First-principles data

| formula | symmetry | case | observed | method | remark | result |
|---|---|---|---|---|---|---|
| YTaO4 | P21 | - | YTaO4 (P2/c): volume = 12.25 Å³/atom (diffraction) | r2SCAN+rVV10 | - | V/N 11.7 A^3/atom |
| rocksalt AlN | - | (001) surface, 10.1 Å thick | - | r2SCAN meta-GGA | doubtful: it includes the strain energy of another functional's geometry | surface energy 1.60 J/m² |
| cubic Sc4Ir7Si6 | #229 | Ti_Sc, 1/8 substitution | - | AM05 | - | density of electronic states g(E) within roughly 0.4 eV on either side of the Fermi level 0.441 states/eV per atom |
| laitakarite (Bi4Se3) | - | V_Bi^{0} (next to 6 Se), 28-atom simulation cell | - | PBE+D3(BJ) | doubtful: the moment doesn't fit the electron count, so bands are partly filled on this k-mesh | computed max. energy gap near E_F 0.214 eV; computed E_LUMO − E_HOMO 0.000 eV |
| hexagonal AgMg3 | #194 | - | - | DFT (PBEsol) | - | ΔH_f -0.13 eV atom⁻¹ |
| monoclinic Hf2Ta3NbC6 | #6 | B_C (site 2 of 6), 1/12 substitution | - | SevenNet-0 (machine-learned potential) | - | substitutional energy 0.44 eV |
| monoclinic Cu2GaAlO4 | #12 | Sn_Al, +2.4% (10-10) epitaxial strain, dopant fraction 1/4 | - | DFT (PBEsol) | - | length of lattice vector a 5.121 Å; lattice parameter b 2.979 Å; unit-cell edge length c 11.62 Å; average bond length at the dopant site (6 nearest neighbors) 2.100 Å; change in average atomic volume 3.240 % |
| monoclinic MoAg | #11 | W_Mo, 1/16 substitution | - | r2SCAN meta-GGA | - | density of electronic states g(E) within roughly 0.4 eV on either side of the Fermi level 0.514 states/eV per atom |
| LiCoPO4 | I-4 | (100) surface, 7.1 Å film | - | WC | - | electron affinity 5.25 eV |
| rocksalt HfN | - | (110) surface, 9.6 Å thick | - | DFT (PBE) | - | density of electronic states g(E) within roughly 0.2 eV on either side of the Fermi level 0.437 states/eV per atom |
| Ti2ReRu | Fm-3m | (110) surface, 8.8 Å film | - | DFT (PBE) | - | work function Φ 4.58 eV |
| zincblende GaP | - | (110) surface, 3.8 Å thick | electron affinity = 3.45 eV (single crystal, (110) face, cleaved surface, approximate preliminary value, photoemission) | DFT (PBE) | - | electron affinity 3.58 eV |
| rhombohedral MnO | #166 | Cl_O, 1/14 substitution | - | DFT (PBE) | doubtful | total magnetization of the cell 0.007 Bohr magnetons; maximum spin magnetic moment on a single atom 4.010 Bohr magnetons |
| orthorhombic TaNbN2 | #44 | - | - | DFT-LDA | - | density of electronic states g(E) within roughly 0.2 eV on either side of the Fermi level 0.077 states/eV per atom |
| rhombohedral Ga2TeS | #160 | 2D sheet, 1 layer thick | - | rev-vdW-DF2 | doubtful | electron affinity 4.81 eV |
| WMoS2Se2 | Cm | sheet, 1 layer | - | PBE+D3(BJ) | - | ΔH_f -0.69 eV atom⁻¹ |
| ZrTeSe | - | 2D sheet | - | RPBE | - | work function Φ 4.89 eV |
| orthorhombic Y3Hf3CoHg2 | #38 | Co_Hg^{0}, 27-atom simulation cell | - | DFT (PBE) | - | density of electronic states g(E) within roughly 0.4 eV on either side of the Fermi level 1.135 states/eV per atom |
| rhombohedral Cd2SeTe | #160 | Sb_Se, 1/7 substitution | - | LAK | - | computed max. energy gap near E_F 0.412 eV; computed E_LUMO − E_HOMO 0.325 eV |
| Ga2SeS | P63mc | sheet, 4 layers | - | HSE06@PBE | doubtful | electron affinity 3.37 eV |
| monoclinic Si2COS | #9 | V_O^{0}, 30-atom cell, μ_i = μ_i(pure element) | - | DFT (PBEsol) | - | formation enthalpy 5.00 eV |
| SnSiO4 | I-4 | (100) surface, 10.5 Å film | - | r2SCAN meta-GGA | - | electron affinity 5.04 eV |
| monoclinic Mg6SeSTe4 | #12 | V_Mg^{0} (site 1 of 2), 36-atom cell, μ_i = μ_i(pure element) | - | r2SCAN meta-GGA | doubtful: it includes the strain energy of another functional's geometry | formation enthalpy 3.08 eV |
| Ga3Al2N5 | Cm | Sn substituting for Al (site 1 of 2), 1 in 6 | - | PET-OMat-S (machine-learned potential) | - | substitutional energy 3.89 eV |
| AuNiPdSn | P3m1 | (11-20) surface, 8.0 Å film | - | DFT (PBEsol) | - | surface energy 1.18 J/m² |
| tetragonal Fe2Co2PtNi3 | #99 | Zn_Co, 1/8 substitution | - | DFT (PBE) | - | length of lattice vector a 3.633 Å; unit-cell edge length c 7.208 Å; average bond length at the dopant site (12 nearest neighbors) 2.593 Å; change in average atomic volume 0.716 % |
| hexagonal BN | #187 | 2D sheet, 4-layer | - | rVV10 | - | cleaving energy 0.47 J/m² |
| trigonal Cs2PtC2 | #164 | (11-20) surface, 11.5 Å thick | - | r2SCAN meta-GGA | - | electron affinity 0.75 eV |
| monoclinic W5Mo2C7 | #8 | V_C^{0} (site 6 of 7), 42-atom cell, μ_i = μ_i(pure element) | - | DFT (PBE) | - | formation enthalpy 2.21 eV |
| monoclinic In2TeSe | #8 | 2D sheet, 1 layer thick | - | rev-vdW-DF2 | - | harmonic mean of the directional hole effective masses 3.452 mₑ |
| body-centered cubic Mo | - | - | longitudinal speed of sound = 6250 m/s (bcc), transverse speed of sound = 3350 m/s, or 3.35 km/s (bcc), Debye temperature = 380 K (approximate value) | EAM (force field) | - | longitudinal acoustic velocity (polycrystalline average) 6.465 km/s; transverse sound velocity v_t of the polycrystalline aggregate 3.483 km/s; Θ_D (elastic) 463.0 K |
| NiCu | P-6m2 | Fe substituting for Ni, 1 in 18 | - | DFT (PBE) | - | substitutional energy 0.08 eV |